DFT results

When Pd (cubic, Fm-3m) is measured, the density is 12.02 g/cm³ (293 K). PBEsol predicts that hcp Pd (P63/mmc) has a cell parameter a of 2.719 Å, a lattice constant c of 4.566 Å, a calculated density of 12.09 g/cm^3, an average nearest-neighbor distance of 2.719 Å and a shortest interatomic distance d$_{min}$ of 2.719 Å.

Experiment gives BaThTe4 (C2/m) b = 6.38 Å (100 K, X-ray diffraction, on the paper's own axes). r2SCAN gives BaThTe$_{4}$ (C2/m) a cell parameter a of 16.31 Å, a unit cell dimension b of 6.512 Å and a lattice constant c of 10.52 Å.